* Nb₄InC₂O (P6̄m2, hexagonal): PBEsol volume 13.4 Å³ per atom
* ZrTiTe₄ (P2/m, monoclinic), shear strain of +3.6% between the [010] and [100] directions: r2SCAN+rVV10 (remark: doubtful) density of states within about 0.2 eV of the Fermi level 0.307 states/eV per atom
* cubic perovskite BaSiO3 (Pm-3m): B3PW91 Poisson's ratio (Hill average) 0.229, longitudinal speed of sound in a polycrystal 7.696 km/s, transverse speed of sound in a polycrystal 4.565 km/s, elastic Debye temperature 679.6 K
* WPd₄ (I4/m, tetragonal), keeping the WNi₄ lattice: r2SCAN resistivity at 300 K 9.6 μΩ cm
* Hf₂Zr₃TiN₆ (P6̄2m, hexagonal): PBEsol (remark: without LO-TO splitting) highest zone-center phonon frequency 668 cm⁻¹
* AgSc2AsSe2 (I-4m2): DD-RSH-CAM calculated band gap 2.38 eV
* Th2NAsO (P3m1): r2SCAN+D3(BJ)-ATM static dielectric constant 24.5
* CuCNS (P63mc), -0.5% biaxial strain in the (10-10) plane: r2SCAN lattice constant c 10.86 Å, density 2.989 g/cm³, mean distance to the nearest neighbour 1.467 Å, shortest distance from Cu to its first shell of neighbours 1.881 Å, longest distance from Cu to its first shell of neighbours 1.881 Å, strain normal to the (10-10) plane 0.608 % [observed: unstrained CuCNS (P63mc): a = 3.85, c = 10.938 Å; unstrained CuCNS (orthorhombic, Pbca): density = 2.98 g/cm³]